DFT results

Al7N2P4As [R3m] was studied in r2SCAN, where its volume per atom equals 17.7 Å^3/atom.
Within PBEsol, CsRb3Tl2In2Te4 [Pm] is found to have an average ε∞ of 7.426 and a long-wavelength index of refraction (isotropic average) of 2.725.
Cd2AuAg6Zn3 [C2/m] was studied in r2SCAN, where its volume per atom equals 17.0 Å^3/atom.
Ta2CrMn2Co [C2/m] was studied in r2SCAN (remark: doubtful: the cells may be in different spin or electronic states, so their differences needn't come from the stated change), where its largest normal-mode wavenumber at the simulation cell's Brillouin-zone center equals 342.9 cm^-1 and its mixing energy relative to Ta2CrMn3 and Ta2CrCo3 in the R-3m structure equals 74.78 meV per atom.
Within MACE-MPA-0 (machine-learned potential), Ge5SSe2Te2 [R3m] is found to have a lowest q = 0 optical phonon frequency ν_opt (minus sign if imaginary) of -77.48 cm^-1.
SiO2 [C2/m] was studied in HSE06, where its E_f equals -2.71 eV per atom. As measured, SiO2 (P3221) has a formation enthalpy of -910.6 kJ/mol (298.15 K, CODATA key value).
Ba2MnO3 [Immm] was studied in HSE06, where its E_f equals -2.31 eV per atom.
Within r2SCAN, HfScPdAu3 [Imm2] is found to have a theoretical density of 14.24 g/cc, an avg. NN distance rNN of 2.839 Å, a lattice parameter a of 4.965 Å, a lattice parameter b of 4.965 Å, a unit-cell parameter c of 17.43 Å and an average nearest-neighbor distance around Sc (CN = 10) of 2.880 Å.
Within PET-MAD-S 1.6 (machine-learned potential), CdZn3S3Te [P3m1] is found to have a volume per atom of 23.2 Å^3/atom.
CsGeTeS2 [P1] (on the lattice of CsSnTeS2) was studied in r2SCAN+SOC, where its calculated minimum direct energy gap equals 1.381 eV.
alpha-GeTe [R3m] (at 0.5 GPa) was studied in r2SCAN, where its lattice parameter a equals 4.177 Å, its unit-cell parameter c equals 10.93 Å, its theoretical density equals 6.041 g/cc, its avg. NN distance rNN equals 2.812 Å, its min. Te–1NN distance equals 2.812 Å and its d_max from Te to its first coordination shell equals 3.262 Å. When GeTe (R3m) at ambient pressure is measured, the density is 6.19 g/cm³ (298 K). When GeTe (rhombohedral, R3m) at ambient pressure is measured, a = 4.17, c = 10.66 Å.
CuSe2O5 [C2/c] was studied in HSE06+D3(BJ) (remark: not the ground state), where its volume per atom equals 13.5 Å^3/atom. Experimentally, CuSe2O5 (C2/c) has a volume of 13.97 Å³/atom (292 K, diffraction).
Ca2ScWO6 [C2/m] was studied in LDA, where its near-Fermi-level density of states (DOS, window half-width ≈ 0.4 eV) equals 0.359 states/eV per atom.
BaLaS2F [P4/nmm] (+1% biaxial strain in the (100) plane) was studied in r2SCAN+D4, where its volume per atom equals 26.2 Å^3/atom.
Within GW (G0W0 from HSE06), Al2SnSe [I-42d] is found to have a calculated minimum direct energy gap of 1.918 eV.
Within PBEsol+U, MgZnGeS4 [I-4] (+2.4% uniaxial strain along [110]) is found to have a calculated minimum direct energy gap of 2.329 eV.
Within BLYP, Ti2N [R-3m] is found to have a near-Fermi-level density of states (DOS, window half-width ≈ 0.2 eV) of 0.916 states/eV per atom and a mean Fermi velocity ⟨vF⟩ of 2.708 10⁵ m/s.
LiTlS [P3m1] was studied in r2SCAN (remark: doubtful: two programs disagree under PBEsol), where its optical anisotropy Δn (ne − no) equals -0.033.
Within PET-MAD-S 1.6+D3(BJ) (machine-learned potential), MgSe [R3m] (-0.8% uniaxial strain along [1-100]) is found to have a lowest q = 0 optical phonon frequency ν_opt (minus sign if imaginary) of 48.88 cm^-1, a direction-averaged lattice contribution to the thermal conductivity at 300 K of 16.80 W/m·K, a lattice thermal conductivity perpendicular to the c axis at 300 K of 17.86 W/m·K, a c-axis κ_lat at 300 K of 14.68 W/m·K and a mean κ_lat of the monoisotopic crystal at T = 300 K of 18.28 W/m·K.
WC-type NbN (+3% shear strain between [11-20] and [1-100]) was studied in r2SCAN (remark: without LO-TO splitting), where its highest phonon wavenumber at q = 0 (without LO–TO splitting) equals 534 cm^-1.
Rb2LiSbCl6 [Fm-3m] was studied in CAM-B3LYP, where its calculated bandgap equals 6.51 eV.
Al4Se3S2 [C2/m] was studied in r2SCAN, where its E_f equals -0.82 eV per atom.
Within HSE06, InGaBP3 [P3m1] (-0.5% biaxial strain in the (0001) plane) is found to have a strain component in the direction normal to (0001) of 0.207 %.
Ba5SSe4 [Immm] was studied in AM05 (remark: doubtful: it includes the strain energy of another functional's geometry), where its E_f equals -2.05 eV per atom.